First-principles data

r²SCAN+rVV10 predicts that TiAu2 (I4/mmm) has a mean atomic volume of 16.6 A^3/atom. Experiment gives it a volume of 16.74 Å³/atom (diffraction). PBE0 predicts that NaCl-type SnTe has a heat of formation of -0.26 eV atom⁻¹. When it is measured, the formation enthalpy is -60.6 kJ/mol (give or take 0.043, at 298 K, by mass spectrometry of the vapour). BEEF-vdW gives Cu2ZnSiS4 (Pmn2_1) a heat of formation of -0.56 eV atom⁻¹. DD-RSH-CAM with spin-orbit coupling gives orthorhombic CsPbBr3 (Pnma) (lattice parameters and atomic positions from r2SCAN+rVV10) a calculated E_gap of 2.32 eV. r²SCAN+rVV10 gives pyrochlore Y2Ti2O7 (Fd-3m) (remark: the highest polar mode's) a transverse optical phonon frequency at the Γ point of 548 cm-1. QSGW with the vertex predicts that ZrSe3 (P2_1/m) (lattice parameters and atomic positions from r2SCAN+rVV10) has a calculated E_gap of 1.37 eV. As measured, ZrSe3 (P21/m) has an optical gap of 1.25 eV (ZrSe3 type). vdW-DF2 gives ZrI3 (Pmmn) a mean atomic volume of 42.9 A^3/atom. As measured, ZrI3 (P63/mcm) has a volume of 37.78 Å³/atom (diffraction). r²SCAN+D4 gives ferroelectric LiNbO3 a heat of formation of -2.84 eV atom⁻¹. When it is measured, the formation enthalpy is -1342 kJ/mol, or -2.782 eV/atom (rhombohedral, powder, 298 K, oxide melt solution calorimetry with thermochemical cycle).